Calculations on HfTiVS6 in P3m1, no. 156 with r2SCAN+D3(BJ) yield a volume of 20 Å^3/atom.
Calculations on Rb2AgCl in Cmcm, no. 63 with HSE06 yield a computed VBM–CBM gap of 0.0 eV.
Calculations on ε-Ag3Sn with OFR2 yield an electronic density of states near the Fermi level (within about 0.2 eV) of 0.286 states/eV per atom.
With r2SCAN-L, we obtain for Hf7AlC2N2 in Pmm2, no. 25 (+3% biaxial strain in the (001) plane, other dimensions held) a computed VBM–CBM gap of 0.0 eV.
Calculations on Na3Ag3As2 in R-3m, no. 166 (on the lattice of Na3Ag3Sb2) with HSE06 yield a computed min. direct gap of 1.237 eV and a median optical transition energy E_med of 3.095 eV.
Calculations on ordered Mg0.25Cd0.25Zn0.5O in P3m1, no. 156 with MACE-MPA-0 (machine-learned potential) yield a Hill-averaged shear modulus G_H of 32.42 GPa, a polycrystalline Young's modulus (Hill) of 88.56 GPa, a stiffness matrix element C11 of 152.6 GPa, a stiffness matrix element C12 of 85.05 GPa, a stiffness matrix element C13 of 84.12 GPa and a stiffness matrix element C33 of 182.0 GPa.
Calculations on NbCoNiAl in F-43m, no. 216 with MS-B86bl yield an electronic density of states near the Fermi level (within about 0.4 eV) of 0.676 states/eV per atom and a spin polarization near E_F of -42.43 %.
With PBEsol, we obtain for Sn7C in Pm, no. 6 a volume of 29 Å^3/atom.
Calculations on Y2MnNi4As3 in P-4m2, no. 115 with MACE-MPA-0 (machine-learned potential) yield a lowest q = 0 optical phonon frequency ν_opt (minus sign if imaginary) of 63.52 cm-1.
Calculations on MgFeC2O6 in R-3 with r2SCAN yield an enthalpy of formation of -1.8 eV/atom.
With LDA, we obtain for ordered Zr0.2Ti0.8Se2 in P-3m1, no. 164 (remark: doubtful: it includes the strain energy of another functional's geometry) an enthalpy of formation of -1.2 eV/atom.
Calculations on C8H6N2O2S4 in P-1, no. 2 (at 0.5 GPa) with HSE06+D3 yield a d_max from S to its first coordination shell of 1.741 Å and a (V − V_0)/V_0 of -4.061 %.
Calculations on Pb2Te5 in C2/m, no. 12 with r2SCAN yield an enthalpy of formation of -0.2 eV/atom.
With PBEsol, we obtain for CaCdOS in P63mc, no. 186 (+1% uniaxial strain along [0001]) a volume of 19 Å^3/atom.
In experiments on unstrained HfO2 (phase not stated), the smallest direct gap is 5.9 eV. Calculations on HfO2 in Pbcn, no. 60 (+0.75% uniaxial strain along [001]) with HSE06 yield a computed min. direct gap of 6.422 eV, an E(ε) − E(0) of 0.446 meV atom⁻¹ and a uniaxial stress (+ tensile, − compressive) of 1.788 GPa.
With HSE06, we obtain for Tl2SCl4Br2 in I4/mmm, no. 139 a computed VBM–CBM gap of 2.5 eV.
With r2SCAN, we obtain for Na2InBiI6 in R3, no. 146 a hole conductivity effective mass (directional harmonic mean) of 0.460 m_0.
With r2SCAN+D3(BJ), we obtain for Ca3CuN2O in P4/mmm, no. 123 a volume of 15 Å^3/atom.
Calculations on a sheet of ScSbSe3 (+1.6% biaxial strain in its plane) with LDA (remark: without LO-TO splitting) yield a highest phonon wavenumber at q = 0 (without LO–TO splitting) of 271 cm-1.
With r2SCAN, we obtain for LuCo in Cmcm an enthalpy of formation of -0.1 eV/atom.
Calculations on NiAgCu2In2 in P3m1, no. 156 with r2SCAN yield a stiffness matrix element C33 of 210.0 GPa, a stiffness matrix element C44 of 33.56 GPa, a Hill-averaged Poisson ratio of 0.350, a polycrystalline longitudinal sound velocity of 4.230 km s⁻¹, a speed of sound (shear waves, polycrystal) of 2.030 km s⁻¹ and a Debye characteristic temperature from elastic data of 273.6 K.
With PET-OMAD-S (machine-learned potential), we obtain for In2SnC in P63/mmc, no. 194 a volume of 20 Å^3/atom.
Calculations on SrAg3 in R-3m with HSE06 yield an electronic density of states near the Fermi level (within about 0.2 eV) of 0.317 states/eV per atom and a mean Fermi speed of 9.902 10⁵ m/s.
With HSE06, we obtain for CaSbO3 in C2/m, no. 12 a computed VBM–CBM gap of 2.2 eV.
Calculations on BaPdAgBiSb in Pma2, no. 28 with PBEsol yield an electronic density of states near the Fermi level (within about 0.4 eV) of 0.391 states/eV per atom.
With r2SCAN, we obtain for Li2MnSiSe4 in I-42m, no. 121 (+0.75% biaxial strain in the (001) plane) a volume of 23 Å^3/atom.
With r2SCAN, we obtain for Cu3AsS3Se in Amm2, no. 38 a volumetric mass density of 4.844 g/cm3, an average nearest-neighbor distance of 2.284 Å, an a-axis length of 7.510 Å, a b lattice parameter of 7.573 Å and a unit-cell edge length c of 10.63 Å.
As measured, YSi2 (P6/mmm) has a volume of 17.71 Å³/atom (diffraction). Calculations on YSi2 in Fm-3m with N12 yield a volume of 22 Å^3/atom.
Calculations on Ag3NpO4 in Fmmm, no. 69 with PBEsol yield an enthalpy of formation of -1.2 eV/atom.
With MACE-MPA-0 (machine-learned potential), we obtain for W2Ir4CuNi in P4/nmm, no. 129 (remark: without LO-TO splitting) a highest phonon wavenumber at q = 0 (without LO–TO splitting) of 211 cm-1.
Calculations on NaRuS2 in P-3m1, no. 164 with LDA yield a volume of 17 Å^3/atom.
With PBEsol, we obtain for CuHSe in Ama2 a volume of 15 Å^3/atom.